DFT results

When CsCl-type CsBr in Pm-3m (at 3 gigapascals) is calculated with SCAN, the CBM effective mass is 0.49 m_e.
In experiments on LiNbO3 (R3c), the optical gap is 3.81 eV (powder, direct allowed Tauc fit, UV-Visible Tauc plot). When LiNbO3 in C2/m is calculated with DFT-PBEsol, the calculated electronic band gap is 3.6 eV.
When hexagonal Mg2Ni in P6222 (at 10 GPa) is calculated with DFT (r2SCAN), the density of states N(E) averaged over approximately EF ± 0.4 eV is 0.425 states/eV per atom.
We ran vdW-DF on SrZrO3 in Imma and found that its calculated electronic band gap is 3.5 eV.
We ran GFN1-xTB (tight binding) on NbWS3Se in P3m1 (remark: doubtful: it relaxed to a cell whose proportions differ from the given one's by over 8%) and found that its lowest zone-center optical phonon frequency (negative if imaginary) is 12.64 cm^-1.
When InGaAl2O6 in R3 (-3% axial strain in the [11-20] direction) is calculated with SevenNet-0+D3(BJ) (machine-learned potential), the E_strain is 7.453 meV per atom and the uniaxial stress (tension positive) is -7.996 GPa.
When Tl2ZnSnS4 in C2/m is calculated with MACE-MPA-0 (machine-learned potential) (remark: without LO-TO splitting), the highest phonon wavenumber at q = 0 (without LO–TO splitting) is 278 cm^-1.
We ran DFT-PBEsol on MnCoPI in P3m1 and found that its net magnetization is 1.1 μB per atom.
We ran rev-vdW-DF2 on Ge2SbBiS5 in P3m1 and found that its atomic volume is 23 A^3/atom.
When Rh4SnAs in R-3m is calculated with DFT-PBEsol, the density of states N(E) averaged over approximately EF ± 0.2 eV is 0.566 states/eV per atom.
We ran PBE+SOC on δ-WN in P-6m2 (+1.6% biaxial strain in the (0001) plane) and found that its density of states N(E) averaged over approximately EF ± 0.2 eV is 0.536 states/eV per atom and its mean magnitude of the group velocity on the Fermi surface is 6.383 10⁵ m/s.
We ran DFT-PBE on a sheet of Bi2Te3 and found that its mh* (harmonic average over directions) is 0.564 m_e.
In experiments on MoO2 (P42/mnm), the volume is 11.02 Å³/atom (diffraction). We ran DFT-PBEsol on rutile MoO2 and found that its atomic volume is 11 A^3/atom.
When MnHfO3 in Pnma is calculated with PBE+U, the ΔEf is -3.2 eV per atom.
We ran r2SCAN+rVV10 on In3TeSeS in Cm and found that its calculated electronic band gap is 0.7 eV.
When Ti3HfCN3 in Amm2 is calculated with PET-OMat-S (machine-learned potential), the ΔEf is -1.6 eV per atom.
Measurements on unstrained Ba2ZrTiO6 (alloy, Pm-3m) find a band gap of 3.3 eV (diffuse reflectance). When Ba2ZrTiO6 in P4/mmm (+2% isotropic strain within the (100) plane) is calculated with PBE0, the calculated electronic band gap is 4.3 eV.
We ran DFT (r2SCAN) on WTi2 in I4/mmm and found that its density of states N(E) averaged over approximately EF ± 0.2 eV is 1.584 states/eV per atom and its mean magnitude of the group velocity on the Fermi surface is 2.835 10⁵ m/s.
When Ge3N4 in P31c (-1% isotropic strain within the (0001) plane) is calculated with DFT-PBEsol, the atomic volume is 12 A^3/atom.
In the lab, FePd3 (Cu3Au type, Pm-3m) shows a saturation moment per atom of 1.1 μB (atomically ordered, low temperature). When FePd3 in P4/mmm is calculated with vdW-DF2 (remark: not the ground state), the net magnetization is 1.0 μB per atom.
When Na2HgO2 in I4/mmm is calculated with DFT-PBE (remark: doubtful), the mh* (harmonic average over directions) is 1.947 m_e.
When Sr3MgO4 in P4/mmm is calculated with SevenNet-0 (machine-learned potential), the stiffness matrix element C44 is 52.12 GPa, the νH is 0.241, the polycrystalline longitudinal sound velocity is 5.853 km/s, the transverse acoustic velocity vT in polycrystalline form is 3.421 km/s and the θD from elastic constants is 448.1 K.
When BaPbZr2O6 in Amm2 (at 9 GPa) is calculated with HSE06@PBE, the calculated electronic band gap is 5.3 eV.
When CsAlSe2 in Fd-3m is calculated with WC, the ΔEf is -0.8 eV per atom.